* Cu2Co2AsSb [P4mm]: DFT-PBE lattice constant a 3.863 Å, lattice parameter c 5.856 Å
* cubic CsCdCl3 [Pm-3m]: DFT-PBEsol lattice constant a 5.209 Å, ρ 4.133 g/cc, average nearest-neighbor distance 2.820 Å, average distance from Cs to its 12 nearest neighbors 3.683 Å; vs observed: a = 5.2 Å (diffraction); CsCdCl3 (P63/mmc): density = 3.96 g/cm³ (single crystal, measured density)
* cubic Ti2C: DFT-r2SCAN lattice constant a 8.628 Å; vs observed: a = 8.6 Å (ordered carbon vacancies, 33 at.% C)
* CeLaTe6 [Amm2]: PBE+D3(BJ) lattice constant a 4.367 Å, length of lattice vector b 4.356 Å, lattice parameter c 25.46 Å, ρ 7.164 g/cc, average nearest-neighbor distance 3.152 Å, mean interlayer spacing ⟨d⟩ 12.73 Å
* PtSSe [P3m1], selenium-site phosphorus (site 3 of 4), 1/12 substitution: rev-vdW-DF2 lattice constant a 3.678 Å, lattice parameter c 19.53 Å, average of the 3 shortest interatomic distances from the doping site 2.383 Å, per-atom volume change ΔV/V0 -1.500 %
* TiO2 [Pnma]: DFT-PBE lattice constant a 5.982 Å, length of lattice vector b 3.773 Å, lattice parameter c 9.064 Å, ρ 2.593 g/cc, average nearest-neighbor distance 1.843 Å, smallest interatomic separation 1.788 Å; vs observed: TiO2 (rutile, P42/mnm): density = 4.25 g/cm³
* Sb4SSe2Te3, selenium-site arsenic (6-fold site) in a sheet, 1/4 substitution: DFT-r2SCAN lattice constant a 4.129 Å, length of lattice vector b 7.160 Å, separation of the outermost nuclei along the surface normal 7.024 Å, average of the 6 shortest interatomic distances from the doping site 2.933 Å, relative change in area per atom -1.184 %
* NiTi martensite, nickel-site silver, doped with 12.5% silver and biaxially strained by -1.5% in the (010) plane: DFT-PBE lattice constant a 2.883 Å, length of lattice vector b 4.197 Å, lattice parameter c 4.849 Å, average of the 11 shortest interatomic distances from the doping site 2.721 Å, per-atom volume change ΔV/V0 2.739 %
* FeNi2 [I4/mmm]: DFT-PBE lattice constant a 2.513 Å, lattice parameter c 10.60 Å, ρ 8.597 g/cc, average nearest-neighbor distance 2.504 Å, smallest interatomic separation 2.504 Å; vs observed: FeNi2 (awaruite, Pm-3m): density = 8.1 g/cm³ (natural mineral, specific gravity, minor Co, S and SiO2)
* Nb3Te4 [P63/m]: DFT-PBEsol lattice constant a 10.66 Å, lattice parameter c 3.606 Å, ρ 7.389 g/cc, average nearest-neighbor distance 2.793 Å, smallest interatomic separation 2.781 Å; vs observed: a = 10.671, c = 3.647 Å (X-ray powder diffraction)
* β-AlGaO3 [C2/m], Zn substituting for Al, 16.7% Zn: DFT-PBE lattice constant a 12.38 Å, length of lattice vector b 3.046 Å, lattice parameter c 5.785 Å, average of the 4 shortest interatomic distances from the doping site 1.939 Å, per-atom volume change ΔV/V0 1.823 %
* SnZnSe2 [R3m]: PBE+D3(BJ) lattice constant a 3.973 Å, lattice parameter c 23.43 Å, ρ 5.322 g/cc, average nearest-neighbor distance 2.559 Å, mean interlayer spacing ⟨d⟩ 7.809 Å
* Cd2SSe [P3m1]: DFT-PBE lattice constant a 4.292 Å, lattice parameter c 7.007 Å
* Mg4AlNbO8 [I-4]: DFT-PBE lattice constant a 7.210 Å, lattice parameter c 6.943 Å
* MgZnF4 [Cmmm], zinc-site indium, 1/4 substitution: DFT-PBE lattice constant a 6.851 Å, length of lattice vector b 6.833 Å, lattice parameter c 3.186 Å, average of the 6 shortest interatomic distances from the doping site 2.257 Å, per-atom volume change ΔV/V0 5.589 %
* PdNi3GeSi [P2_1/m]: DFT-PBE lattice constant a 5.063 Å, length of lattice vector b 3.749 Å, lattice parameter c 7.847 Å, ρ 8.545 g/cc, average nearest-neighbor distance 2.372 Å, cell angle beta (conventional cell) 90.94 deg